Simulation summary

Calculations on schafarzikite-type zinc antimonite(110) with DFT-r2SCAN yield an ionisation energy of 6.3 eV.
Calculations on Ti3Zn2Al2(111) (space group Cmmm) with DFT-r2SCAN yield an electron work function of 4.2 eV.
With r2SCAN+U, we obtain for ScTiO3 (space group R-3) a bulk elastic modulus of 195 GPa.
With DFT-r2SCAN, we obtain for kagome iron monostannide a magnetic moment of 1.2 μB per atom.
Calculations on monoclinic Sr2ScSbO6 with Boltzmann equation in r2SCAN yield a proportion of κL due to wave-like phonon tunnelling at room temperature (Boltzmann equation, r2SCAN) of 14.99 %, an anisotropy factor κ_lat(max)/κ_lat(min) at room temperature from the BTE with the r2SCAN meta-GGA of 1.20, a lowest directional κL at room temperature (r2SCAN) of 3.16 W m⁻¹ K⁻¹, a mean ratio of phonon line width to phonon frequency at room temperature (DFT-BTE, r2SCAN) of 2.49 % and an average lattice thermal conductivity at room temperature from the Boltzmann transport equation with r2SCAN of 3.41 W m⁻¹ K⁻¹.
Calculations on Cu2ZnSiTeS3 (space group P1) with r2SCAN+rVV10 yield a bulk elastic modulus of 79 GPa.
With vdW-DF3-opt2, we obtain for HfGeTe4 (space group Cmc2_1) an average volume per atom of 29 Å^3/atom. Experiment gives HfGeTe4 (Cmc21) a volume of 29.03 Å³/atom (290 K, diffraction).
Calculations on Sc3CrO6 (space group R-3) with DFT-r2SCAN yield a bulk elastic modulus of 192 GPa.
Calculations on Cd4BeTe5 (space group I-4) with B3LYP yield a static εr of 11.
With DFT-r2SCAN, we obtain for Ba5Sb4 (space group Cmce) a lattice thermal conductivity along the a axis at room temperature from the Boltzmann transport equation with r2SCAN of 0.87 W m⁻¹ K⁻¹, a b-axis lattice thermal conductivity at room temperature from the Boltzmann transport equation with r2SCAN of 0.83 W m⁻¹ K⁻¹, a c-axis lattice thermal conductivity at room temperature from the Boltzmann transport equation with r2SCAN of 0.95 W m⁻¹ K⁻¹, a κ-weighted median phonon MFP (r2SCAN, BTE, 300 K) of 15.0 nm, an isotropic average of the lattice thermal conductivity tensor at room temperature without isotopic disorder (phonon Boltzmann equation, r2SCAN meta-GGA) of 0.88 W m⁻¹ K⁻¹ and a four-phonon contribution to the total scattering rate of heat-carrying phonons at room temperature (BTE, r2SCAN) of 7.0 %.
Calculations on AlB (space group R3m) with DFT-r2SCAN yield a G of 84 GPa and a modulus of elasticity in tension of 209 GPa.
Calculations on antiperovskite Ca3SnO with DFT-r2SCAN yield a r2SCAN Boltzmann-transport lattice thermal conductivity κl along the best-conducting direction at room temperature of 6.84 W m⁻¹ K⁻¹.
With r2SCAN+rVV10, we obtain for ThSiTe (space group I4/mmm) an average volume per atom of 27 Å^3/atom.
With DFT-r2SCAN, we obtain for CrB-type VB (space group Cmcm) an electrical resistivity due to phonon scattering at room temperature in the direction of highest conductivity (r²SCAN plus any spin-orbit coupling correction) of 8.84 μΩ cm.
With DFT-r2SCAN, we obtain for Rh2NbGa (space group I4/mmm) an average volume per atom of 15 Å^3/atom.
With r2SCAN+rVV10, we obtain for CdIn4As4Se (space group Cm) an average volume per atom of 28 Å^3/atom.
With DFT-r2SCAN, we obtain for CsIn3O5(101) (space group Pnma) a surface energy of 0.6 J/m^2.
Calculations on MgGaON (space group Pca2_1) with DFT-HSE06 yield a formation energy of -1.6 eV/atom.
Calculations on MgCdSn2P4 (space group I-4) with r2SCAN+rVV10 yield a lattice thermal conductivity along the a axis at room temperature from the Boltzmann transport equation with r2SCAN of 14.52 W m⁻¹ K⁻¹, a b-axis lattice thermal conductivity at room temperature from the Boltzmann transport equation with r2SCAN of 14.52 W m⁻¹ K⁻¹, a c-axis lattice thermal conductivity at room temperature from the Boltzmann transport equation with r2SCAN of 14.65 W m⁻¹ K⁻¹, a κ-weighted median phonon MFP (r2SCAN, BTE, 300 K) of 310.0 nm, an isotropic average of the lattice thermal conductivity tensor at room temperature without isotopic disorder (phonon Boltzmann equation, r2SCAN meta-GGA) of 15.34 W m⁻¹ K⁻¹ and a four-phonon contribution to the total scattering rate of heat-carrying phonons at room temperature (dispersion-corrected r2SCAN) of 14.7 %.
With Boltzmann equation in r2SCAN+U, we obtain for Ba3Fe2TiO8 (space group Ama2) a κC/(κP + κC) at room temperature (r2SCAN+U phonon BTE) of 25.20 % and a mean phonon Γ/ω (r2SCAN+U, 300 K) of 3.5 %.
With r2SCAN, from the Fermi surface, we obtain for W2Si (space group I4/mcm) an average plasma frequency ωp of 5.51 eV.
Calculations on Rb3In2Sb2 (space group Immm) with r2SCAN+rVV10 yield a G of 10 GPa and a modulus of elasticity in tension of 25 GPa.
Calculations on CdTi(BO3)2 (space group R-3) with an independent-particle absorption spectrum (r2SCAN, shifted to HSE06's gap) yield a computed optical absorption edge minus bandgap of 0.18 eV, a Δn(589 nm) of 0.106 and a n at 589 nm of 2.02.
With Boltzmann equation in the hybrid HSE06, we obtain for BaMg2(AsO4)2 (space group R-3) (temperature: 300) an average κL at room temperature (HSE06, BTE) of 2.07 W m⁻¹ K⁻¹, a lowest directional lattice thermal conductivity at room temperature from the Boltzmann transport equation with HSE06 of 1.15 W m⁻¹ K⁻¹, a κL anisotropy (max/min) at room temperature from the HSE06 phonon BTE of 2.20, a mode-averaged relative phonon linewidth ⟨Γ/ω⟩ (HSE06 + BTE, 300 K) of 3.20 % and a wave-like tunneling fraction of κL at room temperature from the Boltzmann transport equation with HSE06 of 17.66 %.
With DFT-r2SCAN, we obtain for ZnTi5N6(131) (space group C2/m) an electron work function of 2.9 eV.
With r2SCAN with independent particles and HSE06's gap, at 589 nm, we obtain for Ca2Ti3O8 (space group C2/m) (gap: HSE06, wavelength: 589, thickness: 500) a real part of the refractive index at 589 nm (provided the direct gap exceeds the photon energy) of 2.12 and a Δn at 589 nm (for hν < direct Eg) of 0.139.
Calculations on ZrV2O7 (zirconium pyrovanadate) (space group Pa-3) (gap: HSE06, wavelength: 248, thickness: 500) with r2SCAN+U yield a computed Kane energy EP of the lowest direct interband transition of 0.00 eV.
With r2SCAN+DMFT at 600 K with no U on the anions, we obtain for hexagonal perovskite Ba3MgRu2O9 (remark: as a metal, which may be false) a DMFT luminous transmittance of a 10 nm thick film of 70.6 % and a reflectivity at 633 nm (DMFT) of 17 %.
Calculations on Zr2BS (space group P63/mmc) with DFT-r2SCAN yield a computed bandgap energy of 0.0 eV.
Calculations on Zr4InC2(001) (space group Cmcm) with DFT-r2SCAN yield a surface energy of 1.7 J/m^2.
With DFT-r2SCAN, we obtain for MgAlON (space group Pca2_1) a lattice thermal conductivity along the a axis at room temperature from the Boltzmann transport equation with r2SCAN of 72.36 W m⁻¹ K⁻¹, a b-axis lattice thermal conductivity at room temperature from the Boltzmann transport equation with r2SCAN of 57.76 W m⁻¹ K⁻¹, a c-axis lattice thermal conductivity at room temperature from the Boltzmann transport equation with r2SCAN of 77.03 W m⁻¹ K⁻¹, a κ-weighted median phonon MFP (r2SCAN, BTE, 300 K) of 127.2 nm, an isotropic average of the lattice thermal conductivity tensor at room temperature without isotopic disorder (phonon Boltzmann equation, r2SCAN meta-GGA) of 73.30 W m⁻¹ K⁻¹ and a four-phonon contribution to the total scattering rate of heat-carrying phonons at room temperature (BTE, r2SCAN) of 3.1 %.
Calculations on CuIn2AsTe2 (space group I-4m2) with Boltzmann equation in r2SCAN+rVV10 yield a proportion of κL due to wave-like phonon tunnelling at room temperature (Boltzmann equation, r2SCAN) of 0.90 %, an anisotropy factor κ_lat(max)/κ_lat(min) at room temperature from the BTE with the r2SCAN meta-GGA of 1.50, a lowest directional κL at room temperature (r2SCAN, phonon BTE) of 6.48 W m⁻¹ K⁻¹, a mean ratio of phonon line width to phonon frequency at room temperature (DFT-BTE, r2SCAN) of 1.36 % and an average lattice thermal conductivity at room temperature from the Boltzmann transport equation with r2SCAN of 8.65 W m⁻¹ K⁻¹.